DFT results

## ZnAl₂P₂I₂ (C2), +2% biaxial strain in the (001) plane
GGA-PBE results
hole mass (harmonic mean over directions): 0.793 m_e
energy relative to the unstrained cell: 5.187 meV/atom
mean in-plane stress, positive in tension: 1.463 GPa

## Ta2NbVSi4 (Pmmm)
PET-OMAD-S (machine-learned potential) results
remark: without LO-TO splitting
highest zone-center phonon frequency: 400 cm⁻¹

## Lu₃ZrSe₄ (Pm3̄m)
r²SCAN results
formation energy: -1.62 eV per atom

## SiC₇ (P4̄3m), +2% biaxial strain in the (001) plane, other dimensions held
GGA-PBE results
energy relative to the unstrained cell: 13.96 meV/atom
mean in-plane stress, positive in tension: 15.76 GPa

## Cs₂V₅O₁₃ (I4mm)
PBE+U results
largest spin moment on one atom: 0.980 μB

## Mg₂SSe (P3m1), at 4 GPa
PBE+D3 results
computed smallest direct gap: 3.067 eV

## PtCdPb (P4/nmm)
GGA-PBE results
volume: 24.4 Å³ per atom

## cesium hexafluorobismuthate (CsBiF₆) (R3̄), +1% biaxial strain in the (0001) plane, other dimensions held
GGA-PBE results
energy relative to the unstrained cell: -0.368 meV/atom
mean in-plane stress, positive in tension: 0.223 GPa

## NiRu (R-3m)
GGA-PBEsol results
density: 11.03 g/cm³
mean distance to the nearest neighbour: 2.557 Å
lattice constant a: 2.587 Å
lattice constant c: 12.45 Å
mean distance from the Ru site to its 12 nearest neighbours: 2.572 Å

## Nb₂V₂CN₃ (Cm), -1% uniaxial strain along [001]
GGA-PBE results
longest distance from Nb to its first shell of neighbours: 2.256 Å
mean transverse strain: 0.290 %

## platinum(IV) sulfide (PtS₂) (P6₃mc)
GW (G₀W₀@PBE) results
computed band gap: 1.36 eV
experimental value: PtS2 (P-3m1): band gap 0.95 eV (layer-type structure)

## Ba₂SnTiO₆ (Amm2)
rigid-ion Morse (force field) results
remark: doubtful
volume: 13.4 Å³ per atom

## Pd₂GeSi (P2₁/m)
GGA-PBEsol results
formation energy: -0.55 eV per atom

## diarsenic trisulfide (As₂S₃), freestanding sheet
PBEsol+D3 results
computed smallest direct gap: 2.213 eV

## ReMoO5 (Cc), at 2 GPa
GGA-PBE results
remark: doubtful: the average over energy may be far from the value at the Fermi level itself, and can even change the other way
density of states within about 0.4 eV of the Fermi level: 0.366 states/eV per atom

## W₃MoO₁₂ (I4mm)
GGA-PBEsol results
remark: doubtful
hole mass (harmonic mean over directions): 1.645 m_e

## TiCo (Pm3̄m), -1.5% biaxial strain in the (001) plane
LDA results
remark: not the ground state; doubtful
density of states within about 0.2 eV of the Fermi level: 1.298 states/eV per atom

## Ti₄RhAl₇ (Pmmm)
PET-OMat-S (machine-learned potential) results
volume: 15.7 Å³ per atom

## Tl₂CrV₃O₈ (C2/m)
PBE+U results
formation energy: -1.97 eV per atom

## GeSi₅N₈ (R3̄m), -2% biaxial strain in the (0001) plane
GGA-PBEsol results
lowest optical phonon at the zone centre (negative if imaginary): 229.0 cm⁻¹
mean electronic relative permittivity: 5.443
long-wavelength refractive index (mean over directions): 2.333
birefringence (extraordinary less ordinary index): 0.062

## WSeTe, freestanding sheet, +1% biaxial strain in its plane
PBE0@PBE results
remark: doubtful
electron affinity: 3.27 eV

## Al4Se3S (P3m1), -0.8% biaxial strain in the (0001) plane
PET-MAD-S 1.6+D3(BJ) (machine-learned potential) results
volume: 23.8 Å³ per atom

## MoSeTe (P6₃mc), -1.6% biaxial strain in the (0001) plane
PBE+D3(BJ) results
energy relative to the unstrained cell: 7.093 meV/atom
mean in-plane stress, positive in tension: -3.190 GPa

## Pb₂HfRuO₆ (Fm3̄m)
GGA-PBE results
remark: doubtful: it includes the strain energy of another functional's geometry
formation energy: -1.76 eV per atom

## Ta₂NbAsO₁₀ (Amm2), -1.5% biaxial strain in the (001) plane
GGA-PBE results
computed smallest direct gap: 3.388 eV

## MgLuIn₃Tl₃ (P4̄m2)
PET-OMat-S (machine-learned potential) results
volume: 26.2 Å³ per atom

## CaMn₂SbBi (P3m1), -1.6% uniaxial strain along [11-20]
GGA-PBEsol results
largest spin moment on one atom: 3.734 μB

## PbSn3O4 (Cm), at 1 GPa
rev-vdW-DF2 results
mean electron effective mass: 0.28 electron masses

## ZB gallium(III) arsenide, +1.6% uniaxial strain along [110], other dimensions held
PBE+D3(BJ) results
remark: without LO-TO splitting
highest zone-center phonon frequency: 265 cm⁻¹
experimental value: unstrained GaAs (F-43m): highest zone-centre phonon 268.2 cm⁻¹ (far-infrared ellipsometry)

## Zn₂NiO₃ (P3̄m1), -1% biaxial strain in the (0001) plane
GGA-PBE results
largest spin moment on one atom: 1.532 μB
energy relative to the unstrained cell: 1.776 meV/atom
mean in-plane stress, positive in tension: -2.901 GPa

## tungsten digermanide (WGe₂) (I4/mmm), +0.5% biaxial strain in the (100) plane
CHGNet 0.3.0 (machine-learned potential) results
remark: without LO-TO splitting
highest zone-center phonon frequency: 192 cm⁻¹

## CaGa₂ (P6/mmm)
GGA-PBEsol results
density of states at the Fermi level: 0.425 states/eV per atom
mean Fermi velocity: 7.302 10⁵ m/s